Compound	Space group	Case	lab value	Theory	Remark	Result
Hf2Mg3O7	Cmc2_1	+4.5% equibiaxial strain in (001)	-	r²SCAN	-	lattice constant a 19.32 Å; lattice constant b 5.564 Å; lattice constant c 5.223 Å; density 6.410 g/cm³; mean distance to the nearest neighbour 2.045 Å; shortest distance from Hf to its first shell of neighbours 2.063 Å
Co2InSn	P4mm	under 4 GPa pressure	-	PBEsol	-	lattice constant a 3.366 Å; lattice constant c 5.428 Å; density 9.488 g/cm³; mean distance to the nearest neighbour 2.548 Å; mean distance from the Co site to its 10 nearest neighbours 2.710 Å
GeSb2Te4	R3m	-3% equibiaxial strain in (0001)	unstrained GeSb2Te4 (stable, layered, R-3m): density 6.467 g/cm³ (calculated from lattice parameters)	rev-vdW-DF2	-	lattice constant a 4.151 Å; lattice constant c 42.71 Å; density 6.462 g/cm³; mean distance to the nearest neighbour 2.964 Å; shortest distance from Sb to its first shell of neighbours 2.985 Å; longest distance from Sb to its first shell of neighbours 3.186 Å
YScInN3	P3m1	-2% uniaxial strain along [0001]	-	PBEsol	-	lattice constant a 3.337 Å; lattice constant c 7.791 Å; density 6.425 g/cm³; mean distance to the nearest neighbour 2.299 Å; shortest distance from Sc to its first shell of neighbours 2.245 Å; longest distance from Sc to its first shell of neighbours 2.312 Å
rocksalt CTa	-	-0.75% uniaxial deformation along [111]	unstrained CTa (Fm-3m): a = 4.456 Å, density 14.33 g/cm³	PBEsol	-	lattice constant a 4.439 Å; density 14.65 g/cm³; mean distance to the nearest neighbour 2.220 Å; shortest distance from C to its first shell of neighbours 2.220 Å; longest distance from C to its first shell of neighbours 2.220 Å; mean transverse strain 0.223 %
F6Na3Ni	P2_1/c	-	a = 5.44, b = 5.67 Å (diffraction, on the paper's own axes)	PBE+U	-	lattice constant a 5.525 Å; lattice constant b 5.761 Å; lattice constant c 9.672 Å; β of the conventional cell 124.5 °
HfS3TaTe	P3m1	under 0.5 GPa pressure	-	r2SCAN+D3(BJ)	-	lattice constant a 3.546 Å; lattice constant c 12.38 Å; density 7.184 g/cm³; mean distance to the nearest neighbour 2.552 Å; mean distance from the Ta site to its 6 nearest neighbours 2.501 Å
Cl4La3LuO4	I4mm	-	-	PBE	-	lattice constant a 5.744 Å; lattice constant c 13.95 Å; density 5.752 g/cm³; mean distance to the nearest neighbour 2.574 Å
Fe2Ge2RhY	Cmmm	-	-	PBE	-	lattice constant a 5.172 Å; lattice constant b 9.597 Å; lattice constant c 3.800 Å
COW2	Cc	under 4 GPa pressure	-	PBE	-	lattice constant a 5.733 Å; lattice constant b 10.00 Å; lattice constant c 5.898 Å; density 15.54 g/cm³; mean distance to the nearest neighbour 2.161 Å; shortest distance from O to its first shell of neighbours 2.167 Å
ordered Y2Hf0.5Zr0.5O5	Amm2	+1.5% equibiaxial strain in (100)	-	PBE	-	lattice constant a 10.80 Å; lattice constant b 4.178 Å; lattice constant c 11.40 Å; density 5.068 g/cm³; mean distance to the nearest neighbour 2.142 Å; shortest distance from Y to its first shell of neighbours 2.223 Å
La2O7Si2	P2_1/m	+0.5% equibiaxial strain in (001)	unstrained La2O7Si2 (monoclinic, P21/c): density 4.85 g/cm³	r²SCAN	-	lattice constant a 5.155 Å; lattice constant b 8.720 Å; lattice constant c 7.573 Å; density 4.513 g/cm³; mean distance to the nearest neighbour 1.759 Å; shortest distance from Si to its first shell of neighbours 1.607 Å
Ta4Ru2N3	C2/m	-0.75% biaxial strain in the (001) plane	-	r²SCAN	-	lattice constant a 5.149 Å; lattice constant b 9.122 Å; lattice constant c 4.856 Å; density 14.10 g/cm³; mean distance to the nearest neighbour 2.106 Å; shortest distance from Ru to its first shell of neighbours 2.160 Å
ordered Mg0.375Zn0.625S0.125Se0.875	Pm	-3% equibiaxial strain in (010)	-	PBE	-	lattice constant a 7.958 Å; lattice constant b 4.203 Å; lattice constant c 11.92 Å; density 4.349 g/cm³; mean distance to the nearest neighbour 2.438 Å; shortest distance from Se to its first shell of neighbours 2.436 Å
LiNiTiO4	C2/c	-	-	PBE+U	-	lattice constant a 8.256 Å; lattice constant b 8.081 Å; lattice constant c 5.983 Å; β of the conventional cell 133.5 °
ILi	P6_3mc	-	ILi (Fm-3m): density 4.06 g/cm³ (activated scintillator); ILi (P63mc): a = 4.514, c = 7.311 Å (film, X-ray diffraction)	PBEsol	-	lattice constant a 4.496 Å; lattice constant c 7.266 Å; density 3.495 g/cm³; mean distance to the nearest neighbour 2.743 Å
rubidium-intercalated graphite (C8Rb)	-	+2.4% uniaxial deformation along [010]	C8Rb (KC8 type, Fddd): a = 4.94, c = 22.73 Å (on the paper's own axes)	r²SCAN	-	lattice constant a 4.939 Å; lattice constant b 8.790 Å; lattice constant c 22.54 Å; density 2.465 g/cm³; mean distance to the nearest neighbour 1.626 Å; shortest distance from Rb to its first shell of neighbours 3.161 Å
WCr3O8	Pm	-	-	PBE	-	lattice constant a 4.823 Å; lattice constant b 2.941 Å; lattice constant c 9.539 Å; density 5.741 g/cm³; mean distance to the nearest neighbour 1.904 Å; β of the conventional cell 90.87 °
YInGa2O6	Cm	+1.2% uniaxial strain along [100]	-	PBE	-	lattice constant a 12.54 Å; lattice constant b 3.368 Å; lattice constant c 6.129 Å; density 5.676 g/cm³; mean distance to the nearest neighbour 1.972 Å; shortest distance from Ga to its first shell of neighbours 1.858 Å
ordered YCI0.5Br0.5	-	freestanding sheet	-	PBE	-	lattice constant a 3.845 Å; lattice constant b 7.166 Å; mean distance to the nearest neighbour 2.219 Å; height between the outermost atoms 6.808 Å; shortest distance from Br to its first shell of neighbours 2.900 Å; longest distance from Br to its first shell of neighbours 3.091 Å
GeOsV	Cm	-	-	PBE	-	lattice constant a 12.91 Å; lattice constant b 7.149 Å; lattice constant c 6.595 Å; β of the conventional cell 120.1 °
ordered Hf0.5Zr0.5O2	Pc	-	-	r²SCAN	-	lattice constant a 5.068 Å; lattice constant b 5.043 Å; lattice constant c 5.254 Å; density 8.254 g/cm³; mean distance to the nearest neighbour 2.061 Å; β of the conventional cell 90.19 °
NiSi4Ta3	Pm	-	-	PBEsol	-	lattice constant a 4.895 Å; lattice constant b 3.744 Å; lattice constant c 6.382 Å; density 10.30 g/cm³; mean distance to the nearest neighbour 2.402 Å; β of the conventional cell 100.1 °
AuInO	P-42m	under 6 GPa pressure	-	PBEsol	doubtful	lattice constant a 5.012 Å; lattice constant c 8.707 Å; mean distance to the nearest neighbour 2.056 Å; shortest distance from O to its first shell of neighbours 1.990 Å